{"formula": "In2AlSe4", "sg": "I-4", "xc": "r²SCAN", "density of states within about 0.2 eV of the Fermi level [states/eV per atom]": 0.331}
{"formula": "NbWMo2Se8", "sg": "Imm2", "xc": "GFN1-xTB (tight binding)", "remark": "doubtful: it relaxed to a cell whose proportions differ from the given one's by over 8%", "volume [Å³/atom]": 19}
{"formula": "Ge2H6O2S", "sg": "Cmcm", "case": "-2.25% uniaxial strain along [010], other dimensions held", "xc": "rVV10", "energy relative to the unstrained cell [meV/atom]": 0.558, "uniaxial stress, positive in tension [GPa]": -0.614}
{"formula": "Cs3K2AuBi2", "sg": "R-3m", "case": "+5.4% shear strain between [0001] and [11-20]", "xc": "r²SCAN", "mean distance to the nearest neighbour [Å]": 3.372, "shortest distance from Cs to its first shell of neighbours [Å]": 3.697, "longest distance from Cs to its first shell of neighbours [Å]": 4.666}
{"formula": "Zr3Se2", "sg": "I4/mmm", "case": "at 1.5 GPa", "xc": "HSE06+D3(BJ)", "volume [Å³/atom]": 20}
{"formula": "IrPb2", "sg": "Fm-3m", "xc": "LAK", "volume [Å³/atom]": 26}
{"formula": "CoGe2", "sg": "C2/m", "xc": "r²SCAN", "volume [Å³/atom]": 14}
{"formula": "AuScO2", "sg": "R-3m", "xc": "r²SCAN", "volume [Å³/atom]": 14}
{"formula": "cadmium indate", "sg": "R3m", "case": "on the lattice of CdGa2O4", "xc": "HSE06", "theoretical band gap [eV]": 2.6}
{"formula": "VSnPtSe6", "sg": "Cm", "case": "spins alternating (110) planes", "xc": "HSE12", "largest spin moment on one atom [μB]": 1.881}
{"formula": "Bi3O4Cl", "sg": "P4/mmm", "xc": "DD-RSH-CAM", "theoretical band gap [eV]": 2.4, "measured": "Bi3O4Cl (C2/c): band gap = 3.16 eV (powder, optical absorption edge)"}
{"formula": "SrLaVO4", "sg": "Fmm2", "xc": "PBEsol+DMFT", "largest lasting moment of a d shell in the paramagnet [μB]": 1.870, "largest instantaneous moment of a d shell [μB]": 2.124}
{"formula": "Ru3Al5", "sg": "C2/m", "xc": "PET-OMat-S (machine-learned potential)", "shear modulus (Hill average) [GPa]": 73.59, "Young's modulus (Hill average) [GPa]": 192.5, "Poisson's ratio (Hill average)": 0.308, "longitudinal speed of sound in a polycrystal [km/s]": 6.401, "transverse speed of sound in a polycrystal [km/s]": 3.370, "elastic Debye temperature [K]": 465.1}
{"formula": "MnPd7", "sg": "Cmmm", "xc": "GGA-PBEsol", "volume [Å³/atom]": 14}
{"formula": "LiRuBi2O6", "sg": "R3", "xc": "HSE06", "remark": "not the ground state", "magnetic moment [μB/atom]": 0.3}
{"formula": "SnO2", "sg": "I-42d", "xc": "r²SCAN", "shear modulus (Hill average) [GPa]": 5.84, "Young's modulus (Hill average) [GPa]": 15.28, "elastic constant C11 [GPa]": 33.82, "elastic constant C12 [GPa]": 0.84, "elastic constant C13 [GPa]": 10.53, "measured": "SnO2 (P42/mnm): Young's modulus = 263 GPa (298 K); SnO2 (rutile, P42/mnm): shear modulus = 101.8 GPa"}
{"formula": "NdRh6Ge4", "sg": "P-6m2", "xc": "GGA-PBEsol", "reflectance at 589 nm [%]": 52.40, "refractive index at 589 nm": 3.475, "extinction coefficient at 589 nm": 3.029, "refractive index at 193 nm": 1.855, "extinction coefficient at 193 nm": 1.972}
{"formula": "Al7PAs6", "sg": "R3m", "case": "+2% biaxial strain in the (0001) plane", "xc": "r²SCAN", "volume [Å³/atom]": 23}
{"formula": "BaCaHgP2", "sg": "P1", "case": "P1 order with 50% unlike pairs", "xc": "r²SCAN", "formation energy [eV/atom]": -0.9}
{"formula": "silicon diselenide", "sg": "P-3m1", "xc": "r2SCAN+D3(BJ)", "shear modulus (Hill average) [GPa]": 28.13, "Young's modulus (Hill average) [GPa]": 68.63, "elastic constant C11 [GPa]": 171.0, "elastic constant C12 [GPa]": 39.08, "elastic constant C13 [GPa]": 7.81}
{"formula": "Ca2Au2Cd3", "sg": "C2/m", "xc": "PET-MAD-S 1.6 (machine-learned potential)", "volume [Å³/atom]": 23}
{"formula": "Rh3Ni3Ru2Al8", "sg": "P4/mmm", "case": "+1% biaxial strain in the (001) plane", "xc": "r2SCAN+SOC", "volume [Å³/atom]": 13}
{"formula": "CsLuCdSe3", "sg": "Cmcm", "xc": "r²SCAN", "formation energy [eV/atom]": -1.6}
{"formula": "kesterite-type CZTS", "case": "at 16 GPa", "xc": "HSE06", "theoretical smallest direct gap [eV]": 1.903, "hole mass (harmonic mean over directions) [m_e]": 0.455}